Simulation summary

Cs2RbKCl2F2 (P2/m, no. 10) was studied in PET-MAD-S 1.6+D3(BJ) (machine-learned potential), where its volume equals 31.8 Å³/atom.

SnMo3Se2Te6 (P3m1, no. 156) was studied in r²SCAN+rVV10 (remark: doubtful), where its density of states within about 0.4 eV of the Fermi level equals 0.226 states/eV per atom.

Within PET-MAD-S 1.6+D3(BJ) (machine-learned potential), Te4AsP3Cl4 (P3m1, no. 156) (remark: doubtful: it relaxed to a cell whose proportions differ from the given one's by over 8%) is found to have a highest zone-centre vibration of the computed cell of 333.2 cm⁻¹ and an energy of mixing from TeAsCl and TePCl in the P3m1 structure of -9.450 meV/atom.

When Ga2PAs (alloy, F-43m) is measured, the band gap is 2.0 eV (300 K). chalcopyrite Ga2PAs (I-42d) was studied in PBE0, where its calculated band gap equals 2.64 eV.

Hf3P4 (R-3m, no. 166) was studied in PBEsol, where its calculated band gap equals 0.00 eV.

Mg2ScNbO6 (R3) was studied in PBEsol (remark: doubtful), where its mean electron effective mass equals 2.08 m_e.

LuZr4 (I4/m, no. 87) was studied in HSE06, where its density of states within about 0.2 eV of the Fermi level equals 1.155 states/eV per atom, its shear modulus (Hill average) equals 32.59 GPa, its Young's modulus (Hill average) equals 85.53 GPa, its elastic constant C11 equals 109.4 GPa, its elastic constant C12 equals 48.24 GPa and its elastic constant C13 equals 65.37 GPa.

Within HISS+SOC, InAl4Sb5 (I-4, no. 82) is found to have a volume of 30.0 Å³/atom.